[r2SCAN shifted to the HSE06 gap] orthorhombic barium plutonate [Pnma]: static refractive index n(0) = 2.13, high-frequency dielectric constant ε_∞ = 4.56, real part of the complex refractive index at 589 nm = 2.24, optical anisotropy Δn in the long-wavelength limit = 0.035, birefringence at a wavelength of 589 nm = 0.054, direct absorption edge (α = 1 μm⁻¹) = 2.85 eV
[DFT (r2SCAN)] monoclinic CuPdCa3 [P21/m]: bulk modulus = 38 GPa
[DFT (r2SCAN)] tetragonal Sn3GaPd4La2 [P-4m2]: crystallographic density D_x = 8.52 g/cc
[DFT (r2SCAN)] tetragonal Sn2Pt4La [I4/mcm]: mean Bader atomic volume of lanthanum = 21.9 Å^3, mean Bader atomic volume of platinum = 20.9 Å^3, mean Bader atomic volume of tin = 18.2 Å^3
[r2SCAN+U shifted to the HSE06 gap] rhombohedral SnIn2CoO6 [R3]: static refractive index n(0) = 2.03, high-frequency dielectric constant ε_∞ = 4.10, real part of the complex refractive index at 589 nm = 2.09, optical anisotropy Δn in the long-wavelength limit = 0.049, birefringence at a wavelength of 589 nm = 0.055, direct absorption edge (α = 1 μm⁻¹) = 3.30 eV
[r2SCAN+rVV10] TaSe2Br2 [P-1]: occupation n_5d per Ta atom = 3.8, occupation n_4p per Se atom = 4.1, selenium 4p band centre (filled states only, valence band top at zero) = -3.86 eV, occupation n_4p per Br atom = 5.3, bromine 4p band centre (filled states only, valence band top at zero) = -3.43 eV
[DFT (r2SCAN)] orthorhombic Ga3Mg [Pmm2]: calculated electronic band gap = 0.00 eV
[r2SCAN+rVV10] monoclinic phosphorus(III) oxide [P21]: average P Bader charge = 2.35 e, average O Bader charge = -1.56 e
[DFT (r2SCAN)] trigonal NpInCaCl6 [P-31c], neptunium-237 Mössbauer spectra: isomer shift at Np nuclei (NpAl2 standard) = 29 mm/s
[DFT (r2SCAN)] orthorhombic RuBi2AgO8 [Cmmm]: largest sphere-integrated spin magnetisation = 1.26 μB
[DFT (r2SCAN)] orthorhombic cobalt monoboride [Pnma]: intensity reflection coefficient at 450 nm = 51 %, intensity reflection coefficient at 550 nm = 59 %, intensity reflection coefficient at 633 nm = 61 %, intensity reflection coefficient at 650 nm = 60 %
[DFT (r2SCAN)] Mo2IrB2 [Immm]: L* = 82, CIELAB a* = -2, CIELAB b* = 3, CIELAB chroma C* = 4
[DFT (r2SCAN)] tetragonal In2Ir2CoFeTi2 [P-4m2]: crystallographic density D_x = 11.3 g/cc
[DFT (r2SCAN)] orthorhombic Pt2PdZnO6 [Cmmm]: principal EFG component V_zz at the Zn site = 5.70 ×10²¹ V/m², Zn quadrupolar asymmetry parameter η_Q = 0.46, modulus of the zinc nuclear quadrupole coupling e²Qq/h = 16.8 MHz, highest NQR transition frequency for Zn = 4.86 MHz
[r2SCAN+U] rhombohedral NiAgF3 [R-3]: effective mass of electrons in the (001) plane = 0.55 m₀, effective mass of electrons along the crystallographic c axis = 0.49 m₀
[r2SCAN+rVV10] triclinic C13H16N2O5 [P-1]: volume per atom = 8.7 A^3/atom
[r2SCAN+U] triclinic Co3(SeO3)3·H2O [P-1]: volume per atom = 12.8 A^3/atom [measured: volume 12.70 Å³/atom (diffraction)]
[DFT (r2SCAN)] tetragonal CoHf4Si [P4/mcc]: average Hf Bader charge = 0.87 e, average Co Bader charge = -1.81 e, average Si Bader charge = -1.66 e
[DFT (r2SCAN)] trigonal PtIr2La6 [P-31m]: shear modulus = 16.5 GPa, Young's modulus E = 44.9 GPa, Poisson's ratio σ = 0.36, crystallographic density D_x = 7.70 g/cc, modulus of hydrostatic compression = 53.3 GPa, Ranganathan–Ostoja-Starzewski anisotropy index = 0.07
[r2SCAN+U] iron metagermanate clinopyroxene [C2/c]: occupation n_2p per O atom = 5.1, oxygen 2p band centre (filled states only, valence band top at zero) = -4.78 eV
[r2SCAN+rVV10 shifted to the HSE06 gap] triclinic C20H15NO [P-1]: direct absorption edge (α = 1 μm⁻¹) = 2.82 eV, calculated optical absorption onset relative to E_g = 0.00 eV, direct absorption edge (α = 10 μm⁻¹) = 2.88 eV, direct absorption coefficient at 589 nm = 0.00 per μm, ideal PCE at 0.5 μm absorber thickness (direct transitions only) = 6.5 %
[hybrid DFT (HSE06)] triclinic PbCl6F2 [P-1]: calculated electronic band gap = 1.88 eV
[DFT (r2SCAN)] monoclinic Na2Y2O7B2 [P21/c]: heat of formation = -3.03 eV/atom
[DFT (r2SCAN)] Y2S3 [Pnma]: bulk modulus = 83 GPa
[r2SCAN+rVV10] hexagonal CaSeHI [P63mc]: principal EFG component V_zz at the Ca site = 1.02 ×10²¹ V/m², Ca quadrupolar asymmetry parameter η_Q = 0.00, modulus of the calcium nuclear quadrupole coupling e²Qq/h = 1.00 MHz, highest NQR transition frequency for Ca = 0.215 MHz, principal EFG component V_zz at the H site = 1.78 ×10²¹ V/m², H quadrupolar asymmetry parameter η_Q = 0.00
[r2SCAN+U+rVV10] hexagonal MnOHBr [P63mc]: mean Bader atomic volume of manganese = 11.5 Å^3, mean Bader atomic volume of oxygen = 15.6 Å^3, mean Bader atomic volume of hydrogen = 2.1 Å^3, mean Bader atomic volume of bromine = 29.4 Å^3
[r2SCAN+rVV10] PaPuSe4 [P4/mmm]: C_abs/V of a small sphere in water (400–700 nm) = 12 μm²/μm³, C_abs/V of a small sphere in water (700–1350 nm) = 2.4 μm²/μm³
[hybrid DFT (HSE06)] monoclinic C14H18Ag2Br4N2 [P21/c]: calculated smallest direct gap = 3.10 eV, calculated band gap including spin-orbit coupling = 2.98 eV
[r2SCAN+rVV10] monoclinic AuBaLiS2 [P2/c]: mean Bader atomic volume of lithium = 3.9 Å^3, mean Bader atomic volume of barium = 26.6 Å^3, mean Bader atomic volume of gold = 28.8 Å^3, mean Bader atomic volume of sulfur = 30.8 Å^3
[DFT (r2SCAN)] orthorhombic Ga2Au3 [Pnma]: calculated band gap including spin-orbit coupling = 0.00 eV
[r2SCAN+U] cubic ScMnBa2O6 [Fm-3m]: occupation n_2p per O atom = 5.1, normalized first moment of the occupied O 2p projected density of states about E_F = -1.84 eV
[DFT (r2SCAN)] LaNi2Ga2 [I4/mmm]: bare Drude plasma energy = 5.22 eV, unscreened plasma energy (minimum over polarisation directions) = 3.53 eV, lowest plasmon energy = 13.43 eV, localized surface plasmon resonance quality factor −ε_1/ε_2 at 633 nm = 0.49, solar-weighted absorptance of an optically thick sample = 37 %, daylight transmittance of a 10 nm film = 33 %